1. Be2CuGaTe4 in I-42m, Zn substituting for Ga, 1 in 4: HSE06 theoretical widest gap in the density of states around EF 1.565 eV, theoretical gap between the highest occupied and lowest unoccupied levels 0.000 eV
2. monoclinic Ga8PAs4Sb3 in Cm: HSE06 theoretical widest gap in the density of states around EF 0.721 eV, theoretical gap between the highest occupied and lowest unoccupied levels 0.721 eV
3. trigonal Zn2SeTe in P3m1, Cl dopant on a Te site (site 3 of 4), sublattice concentration 1/12: HSE06 theoretical widest gap in the density of states around EF 1.502 eV, theoretical gap between the highest occupied and lowest unoccupied levels 0.000 eV; vs experiment: undoped ZnSe0.5Te0.5 (alloy, F-43m): band gap 2.12 eV
4. orthorhombic lead(II,IV) oxide in Pbam: HSE06 theoretical widest gap in the density of states around EF 1.880 eV, theoretical gap between the highest occupied and lowest unoccupied levels 1.880 eV; vs experiment: Pb3O4 (P42/mbc): band gap 2.1 eV (n-type)
5. Mg6Cd15SbTe20 in Cm: HSE06 (remark: doubtful) theoretical widest gap in the density of states around EF 1.473 eV, largest local magnetic moment (spin contribution) 0.000 μ_B
6. KHBr2 in P63/mmc, neutral H vacancy, 32-atom cell: HISS theoretical widest gap in the density of states around EF 2.976 eV, theoretical gap between the highest occupied and lowest unoccupied levels 2.601 eV, total spin moment per cell 1 μ_B, largest local magnetic moment (spin contribution) 0.425 μ_B
7. CaCoC2O6 in R-3, N substituting for O, 1 in 24: HSE06 theoretical widest gap in the density of states around EF 2.938 eV, theoretical gap between the highest occupied and lowest unoccupied levels 2.938 eV, total spin moment per cell 13 μ_B, largest local magnetic moment (spin contribution) 2.785 μ_B
8. CdB2GeO6 in R-3, Si substituting for B, 1 in 8: HSE06 theoretical widest gap in the density of states around EF 4.338 eV, theoretical gap between the highest occupied and lowest unoccupied levels 0.000 eV
9. triclinic Sb6S2Se4Te3 in P1: r²SCAN0 theoretical widest gap in the density of states around EF 1.168 eV, theoretical gap between the highest occupied and lowest unoccupied levels 1.168 eV
10. monoclinic Pb8S5Se3 in Pm, Cl dopant on a S site (site 2 of 5), sublattice concentration 1/10: r²SCAN theoretical widest gap in the density of states around EF 0.499 eV, theoretical gap between the highest occupied and lowest unoccupied levels 0.000 eV
11. GdNbO4 in C2/c, Au substituting for Nb, 1 in 4: HSE06 theoretical widest gap in the density of states around EF 3.091 eV, theoretical gap between the highest occupied and lowest unoccupied levels 3.091 eV, total spin moment per cell 28 μ_B, largest local magnetic moment (spin contribution) 6.934 μ_B; vs experiment: GdNbO4 (C2/c): optical gap 4.93 eV (from a fit that allows for excitons, at an unstated temperature, by diffuse reflectance, on a powder)
12. ScSbO4 in C2/c, neutral O vacancy (next to 2 Sb and 1 Sc), 24-atom cell: AM05 theoretical widest gap in the density of states around EF 2.018 eV, theoretical gap between the highest occupied and lowest unoccupied levels 2.018 eV
13. orthorhombic Mg3MoN4 in Pmn21, S dopant on a N site (site 3 of 3), sublattice concentration 1/16: HSE06 theoretical widest gap in the density of states around EF 2.257 eV, theoretical gap between the highest occupied and lowest unoccupied levels 1.608 eV, total spin moment per cell 1 μ_B, largest local magnetic moment (spin contribution) 0.704 μ_B
14. orthorhombic Sr2CdO3 in Immm: r²SCANh theoretical widest gap in the density of states around EF 3.185 eV, theoretical gap between the highest occupied and lowest unoccupied levels 3.185 eV
15. wurtzite cadmium selenide, Cu dopant on a Cd site, sublattice concentration 1/18: r²SCAN50 theoretical widest gap in the density of states around EF 2.340 eV, theoretical gap between the highest occupied and lowest unoccupied levels 0.000 eV, total spin moment per cell 1 μ_B, largest local magnetic moment (spin contribution) 0.232 μ_B; vs experiment: undoped CdSe (α, P63mc): band gap 1.74 eV (298 K)
16. Ga3PAs2 in Pm, neutral Ga-on-As antisite (site 2 of 4), 24-atom cell: HSE06 theoretical widest gap in the density of states around EF 0.638 eV, theoretical gap between the highest occupied and lowest unoccupied levels 0.000 eV
17. demicheleite-(Br) (bismuth sulfobromide): PBE0@PBE theoretical widest gap in the density of states around EF 3.317 eV, theoretical gap between the highest occupied and lowest unoccupied levels 3.317 eV; vs experiment: band gap 1.88 eV (SbSI type)
18. Ba2CoSi2O7 in C2/c, neutral Ba vacancy, 24-atom cell: PBE0 theoretical widest gap in the density of states around EF 3.617 eV, theoretical gap between the highest occupied and lowest unoccupied levels 3.617 eV, total spin moment per cell 8 μ_B, largest local magnetic moment (spin contribution) 3.082 μ_B
19. tetragonal GaB4P4Sb in I-4: DD-r²SCANH theoretical widest gap in the density of states around EF 1.725 eV, theoretical gap between the highest occupied and lowest unoccupied levels 1.725 eV
20. monoclinic Mo4S2Se5Te in Pm, Nb dopant on a Mo site (next to 2 S, 3 Se and 1 Te), sublattice concentration 1/16: HSE06+D3(BJ) theoretical widest gap in the density of states around EF 0.800 eV, theoretical gap between the highest occupied and lowest unoccupied levels 0.000 eV
21. triclinic Ag2VAsO6 in P-1, Nb dopant on a vanadium site, sublattice concentration 1/4: B3LYP theoretical widest gap in the density of states around EF 3.155 eV, theoretical gap between the highest occupied and lowest unoccupied levels 3.155 eV
22. 15R-silicon carbide in R3m, Pt dopant on a Si site (site 4 of 5), sublattice concentration 1/35: HSE06 theoretical widest gap in the density of states around EF 0.900 eV, theoretical gap between the highest occupied and lowest unoccupied levels 0.664 eV, total spin moment per cell 2 μ_B, largest local magnetic moment (spin contribution) 0.650 μ_B; vs experiment: undoped SiC (15R, R3m): band gap 3.0 eV (indirect)
23. trigonal Ba2SrBr6 in P31m, neutral Sr self-interstitial, 27-atom host supercell: PBEsol0 theoretical widest gap in the density of states around EF 4.390 eV
24. orthorhombic Ga2Al5P7 in Imm2, Ni dopant on a Ga site, sublattice concentration 1/4: r²SCAN+rVV10 (remark: doubtful: the moment doesn't fit the electron count, so bands are partly filled on this k-mesh) theoretical widest gap in the density of states around EF 0.695 eV, theoretical gap between the highest occupied and lowest unoccupied levels 0.000 eV